DFT results

HSE06 run on Sr5Au2Ag (space group Fmmm), In-for-Au substitution (In(Au)), 1 of 8 replaced finished: density of states within about 0.4 eV of the Fermi energy = 0.597 states/eV per atom
HSE06 run on Pt2Al (space group Pnma), (100) surface, 8.1 Å film (remark: doubtful: it includes the strain energy of another functional's geometry) finished: surface formation energy = 2.00 J m⁻²
SevenNet-0 (machine-learned potential) run on V5IrGa2 (space group I4/mmm) (remark: doubtful: it relaxed to a cell whose proportions differ from the given one's by over 8%) finished: GH = 36.74 GPa, E_VRH = 103.6 GPa, C11 = 248.9 GPa, C12 = 150.7 GPa, C13 = 177.6 GPa, C33 = 228.3 GPa
r2SCAN run on CaAg2SiSe4 (space group I222) finished: enthalpy of formation = -0.80 eV atom⁻¹
r2SCAN run on Sc2AgGa (space group Fm-3m), neutral Ga antisite on the Ag site (Ga(Ag)), 32 atoms/cell finished: density of states within about 0.4 eV of the Fermi energy = 0.694 states/eV per atom
r2SCAN run on MgAg6Al (space group P4/mmm), neutral Al vacancy defect (Vac(Al)), 32 atoms/cell finished: average displacement of first-nearest-neighbor atoms away from the defect site = -0.009 Å, maximum change in position of a host atom = 0.013 Å
r2SCAN run on WMoIrAg (space group Pmm2), neutral Ag vacancy defect (Vac(Ag)) (next to 4 Ag, 2 Mo and 6 W), 32 atoms/cell finished: average displacement of first-nearest-neighbor atoms away from the defect site = -0.046 Å, maximum change in position of a host atom = 0.092 Å
r2SCAN run on (100)-oriented Rh2Ge surface (space group Pnma), film 10.8 angstroms in thickness finished: surface formation energy = 1.90 J m⁻²
rev-vdW-DF2 run on TiNbSi2As2 (space group P4mm), neutral Nb antisite on the Ti site (Nb(Ti)), 24 atoms/cell finished: density of states within about 0.4 eV of the Fermi energy = 0.286 states/eV per atom
r2SCAN run on RhPdO2 delafossite finished: lattice constant a = 3.036 Å, cell length c = 18.09 Å [measured: a = 3.021, c = 18.083 Å (powder X-ray diffraction)]
vdW-DF-cx run on NbWTe4 (space group P-3m1) finished: density of states within about 0.4 eV of the Fermi energy = 0.469 states/eV per atom
SevenNet-0 (machine-learned potential) run on MgSc3Ni8 (space group Cm), Pd-for-Ni substitution (Pd(Ni)) (site 1 of 4), 1 of 24 replaced finished: energy of substitution = -0.42 eV
PET-OMAD-S+D3(BJ) (machine-learned potential) run on Ba2LaTaO6 (space group R-3), Lu-for-Ba substitution (Lu(Ba)), 1 of 8 replaced finished: energy of substitution = 1.47 eV
HSE06 run on Ti5GaSi2 (space group I4/mcm), neutral Ga antisite on the Ti site (Ga(Ti)) (11-fold site), 32 atoms per supercell, pure elements as reference (remark: doubtful: it includes the strain energy of another functional's geometry) finished: energy of formation = 1.04 eV
HSE06 run on Sr3Cu2O5 (space group Immm), N-for-O substitution (N(O)) (site 2 of 3), 1 of 25 replaced finished: density of states within about 0.4 eV of the Fermi energy = 0.126 states/eV per atom
r2SCAN run on (001)-oriented Ni3GeSi2 surface (space group P21/m), film 7.9 angstroms in thickness finished: mean NN distance = 2.269 Å, separation of the film's two opposite outermost atomic planes = 6.577 Å, shortest interatomic contact = 2.208 Å
r2SCAN run on LaIr2PdAl4 (space group R-3m) finished: lattice constant a = 4.234 Å, cell length c = 27.27 Å
vdW-DF-cx run on Ga3PAs2 (space group C2), (100) surface, 5.9 Å film finished: IP = 5.03 eV
OFR2 run on Ca4Ag16Bi3Sb (space group P-43m) finished: atomic volume = 20.7 Å³ per atom
PBEsol run on Y3NiZn2Al3 (space group P-62m) finished: lowest zone-center optical phonon frequency (negative if imaginary) = 118.2 cm⁻¹
r2SCAN+D3(BJ) run on Pt4SSe4Te3 (space group Pm) finished: lattice constant a = 6.630 Å, b lattice parameter = 3.842 Å, cell length c = 10.33 Å, D_calc = 9.535 g/cm^3, mean NN distance = 2.542 Å, lattice parameter β (conventional cell) = 90.17 °
HSE06 run on ordered CdS0.375Se0.625 (space group P3m1), neutral interstitial Se (Se(i)), 48 atoms per supercell, pure elements as reference (remark: doubtful: it includes the strain energy of another functional's geometry) finished: energy of formation = 1.49 eV
PBEsol run on Hf5CN4 (space group C2/m) finished: lowest zone-center optical phonon frequency (negative if imaginary) = 116.6 cm⁻¹
HSE06 run on ordered Hf0.6Zr0.4N (space group Cm), neutral Zr vacancy defect (Vac(Zr)) (site 2 of 2), 30 atoms per supercell, pure elements as reference (remark: doubtful: it includes the strain energy of another functional's geometry) finished: energy of formation = 3.11 eV